At the PET-OMAD-S (machine-learned potential) level, Ti₄ZnInO₂ (space group P6̄m2, no. 187) (biaxial ε∥ = -1.2%, (101̄0) plane) shows an E_strain of 3.166 meV atom⁻¹ and a mean biaxial stress (tension positive) of -3.057 GPa.
At the DFT-HSE06 level, BaSrCa₂P₂O (space group I4mm, no. 107) shows a lowest optical-branch frequency at the BZ center (negative for an imaginary mode) of 82.25 1/cm.
At the HSE03 level, HfWIn₄ (space group F4̄3m, no. 216) shows a calculated VBM–CBM gap of 0.0 eV.
According to DFT-HSE06, NaIn2SbTe2 (space group I-4m2) has a V/N of 37 Å3/atom.
According to PET-OMat-S (machine-learned potential), SrGaAlS₄ (space group P4/nbm, no. 125) has an elastic stiffness c44 of 18.13 GPa, a νH of 0.251, a longitudinal acoustic velocity (polycrystalline average) of 4.452 km/s, a transverse wave speed cT in a polycrystalline solid of 2.568 km/s and a θD from the mean sound velocity of 293.1 K.
At the r²SCAN+rVV10 level, 3R-tantalum disulfide (space group R3m, no. 160) (biaxial ε∥ = +1%, (0001) plane) shows a V/N of 20 Å3/atom. When unstrained TaS2 (Fmm2) is measured, the volume is 35.06 Å³/atom (diffraction).
According to DFT-r2SCAN, calcium pyroniobate (Ca₂Nb₂O₇) (space group C2/m, no. 12) has a V/N of 16 Å3/atom. When Ca2Nb2O7 (Pna21) is measured, the volume is 12.73 Å³/atom (293 K, diffraction).
According to mBEEF, Ag₃BiS₂Te₂ (space group C2, no. 5) has a calculated VBM–CBM gap of 0.0 eV.
At the DFT-PBEsol level, ordered ZnS₀.₅Se₀.₅ (space group P3m1, no. 156) shows a V/N of 21 Å3/atom.
According to SG4, Sn5GeSi3C (space group Cm) (at 1.5 GPa) has a calculated VBM–CBM gap of 0.0 eV.
According to HSE03, C15 ZrCr2 (space group Fd-3m) has a V/N of 15 Å3/atom. Experiment gives it a volume of 15.65 Å³/atom (diffraction).
At the rev-vdW-DF2 level, FeRhCoSi (space group F-43m) (-1% uniaxial strain along [001]) shows a net magnetic moment μ of 1.2 μB per atom.
At the DFT-PBEsol level, SnCSi (space group Imm2, no. 44) (biaxial ε∥ = -1.2%, (001) plane) shows a density of states N(E) averaged over approximately EF ± 0.2 eV of 0.212 states/eV per atom, an E_strain of 2.633 meV atom⁻¹ and a mean biaxial stress (tension positive) of -1.757 GPa.
According to WC, barium zincate (BaZnO₂) (space group Cmcm, no. 63) (biaxial ε∥ = -1.5%, (001) plane) has a V/N of 15 Å3/atom. Experiment gives unstrained BaZnO2 (P3121) a volume of 17.00 Å³/atom (diffraction).
According to DFT-HSE06, Nb₅Cu (space group Cmmm, no. 65) has a V/N of 17 Å3/atom.
At the PET-MAD-S 1.6 (machine-learned potential) level, CdAl₂SiN₄ (space group I4̄2m, no. 121) (at 10 gigapascals) shows a V/N of 11 Å3/atom.
At the PBEsol+DMFT level, TaNiP (space group P6₃/mmc, no. 194) (cell parameters taken from HfNiP) shows a largest persistent d-electron local moment in the paramagnet of 0.000 Bohr magnetons, a largest instantaneous d-shell magnetic moment of 0.973 Bohr magnetons and a mass enhancement m*/m of 1.040.
At the DFT-PBEsol level, Sn₂CGe (space group P4̄m2, no. 115) shows a θD from the mean sound velocity of 293.5 K.
According to PBEsol+SOC, InFeB₂O₆ (space group R3̄, no. 148) (remark: not the ground state) has a calculated VBM–CBM gap of 0.6 eV.
At the DFT-PBEsol level, Al4BP5 (space group I-4m2) shows a V/N of 19 Å3/atom.
According to mTASK, Cs₃YNb₂O₈ (space group P3̄m1, no. 164) has a conduction-band effective mass of 1.13 m₀.
According to DFT (LDA), Ca2AlBiO6 (space group R3) (remark: doubtful) has a mh* (harmonic average over directions) of 2.846 m₀.
According to DFT-HSE06, ordered Ge₀.₇₅Si₀.₂₅C (space group Pm, no. 6) has a density of states N(E) averaged over approximately EF ± 0.2 eV of 0.164 states/eV per atom.
At the SevenNet-l3i5 (machine-learned potential) level, Au₄Cu₃ (space group I4/mmm, no. 139) shows a lowest optical-branch frequency at the BZ center (negative for an imaginary mode) of 34.04 1/cm.